Simulation summary

Ta2CoAl3 (R-3m) by HSE06 (remark: without LO-TO splitting) => maximum zone-center phonon frequency (no LO-TO splitting) 550 1/cm
PbCd3Se4 (Cm) by PET-OMAD-S (machine-learned potential) (remark: without LO-TO splitting) => maximum zone-center phonon frequency (no LO-TO splitting) 196 1/cm
Mg2SiO4 (Cmc21), -1.2% biaxial strain in the (001) plane by r²SCAN (remark: without LO-TO splitting) => maximum zone-center phonon frequency (no LO-TO splitting) 900 1/cm [experiment: unstrained Mg2SiO4 (spinel, Fd-3m): highest zone-centre phonon 837 cm⁻¹ (powder, micro-Raman)]
Cl₆Li₂Ti (R3̄) by r2SCAN+D3(BJ)-ATM (remark: without LO-TO splitting) => maximum zone-center phonon frequency (no LO-TO splitting) 385 1/cm
GeIn₄Sb₂Se (I4̄2m), cell parameters taken from In₄GeSb₂Te by r²SCAN (remark: without LO-TO splitting) => maximum zone-center phonon frequency (no LO-TO splitting) 209 1/cm
Pd4PtAg4 (I4/mmm), +2% uniaxial strain along [001] by PBEsol (remark: without LO-TO splitting) => maximum zone-center phonon frequency (no LO-TO splitting) 186 1/cm
Ag₂Cl₆RbY (R3̄) by SevenNet-l3i5 (machine-learned potential) (remark: without LO-TO splitting) => maximum zone-center phonon frequency (no LO-TO splitting) 242 1/cm
As₂F₂O₆Ti (P3̄), cell parameters taken from TiP₂O₆F₂ by HSE06+D3 (remark: without LO-TO splitting) => maximum zone-center phonon frequency (no LO-TO splitting) 1014 1/cm
As₂In₅Sb₃ (R3m) by BEEF-vdW (remark: without LO-TO splitting) => maximum zone-center phonon frequency (no LO-TO splitting) 192 1/cm
AlGa₃P₄ (P3m1), +1.8% shear deformation between [0001] and [11̄00] by PET-MAD-S 1.6+D3(BJ) (machine-learned potential) (remark: without LO-TO splitting) => maximum zone-center phonon frequency (no LO-TO splitting) 459 1/cm
Gd₄P₃Sb (Cmmm) by PET-OMat-S (machine-learned potential) (remark: without LO-TO splitting) => maximum zone-center phonon frequency (no LO-TO splitting) 267 1/cm
SSe₂Sn₄Te (C2/m), cell parameters taken from Pb₄SSe₂Te by PET-OMAD-S (machine-learned potential) (remark: without LO-TO splitting) => maximum zone-center phonon frequency (no LO-TO splitting) 146 1/cm
CuNTi₂Zr (P4/mmm) by PBEsol (remark: without LO-TO splitting) => maximum zone-center phonon frequency (no LO-TO splitting) 694 1/cm
AsGaIn₄Sb₄ (Imm2) by r²SCAN (remark: without LO-TO splitting) => maximum zone-center phonon frequency (no LO-TO splitting) 209 1/cm
GaNbO₆Sr₂ (I4/m) by PET-OMAD-S (machine-learned potential) (remark: without LO-TO splitting) => maximum zone-center phonon frequency (no LO-TO splitting) 809 1/cm
Ba₂H₇Tc (Cm) by HSE06 (remark: without LO-TO splitting) => maximum zone-center phonon frequency (no LO-TO splitting) 1964 1/cm